First-principles data

CdAuP3 (C2/m, no. 12) by revPBE (remark: doubtful: it includes the strain energy of another functional's geometry) -> energy of formation -0.02 eV/atom
A15 Nb3Ge (Pm-3n), Bi substituting for Ge, 1 in 8 by rev-vdW-DF2 (remark: doubtful: it includes the strain energy of another functional's geometry) -> substitution energy 1.62 eV
W3Mo2, (100) surface slab, ~13 Å slab cut parallel to {211} of the cubic parent structure, with Ta occupying the outermost W sites by DFT-PBE -> work function 3.81 eV
CdCr2S4 (I41/amd) by BLYP -> largest spin moment on one atom 2.803 μB; vs observed: CdCr2S4 (normal cubic spinel, Fd-3m): ordered moment = 3 μB (single crystal, for Cr, 2 K, SQUID magnetometry)
BaCaTi2O6 (Amm2, no. 38), Cs-on-Ba substitution, 1/4 substitution by DFT-r2SCAN -> lattice constant a 7.790 Å, lattice constant b 5.612 Å, lattice constant c 5.659 Å, mean distance from the doped site to its 12 nearest neighbours 2.928 Å, change in volume per atom 0.929 %
ZrO2 (C2/m), (100) surface, 12.6 Å film by MACE-MPA-0 (machine-learned potential) -> surface energy 0.81 J/m2; vs observed: ZrO2 (amorphous): mean surface energy = 0.5 J/m² (surface in air, drop solution calorimetry)
TaNbAsP (Imm2, no. 44), (100) surface plane, 8.4 Å thick film by DFT-PBE -> work function 4.64 eV
Mn2InB2 (Cmmm, no. 65), (100) surface plane, 4.3 Å thick film by PET-OMat-S (machine-learned potential) -> surface energy 2.16 J/m2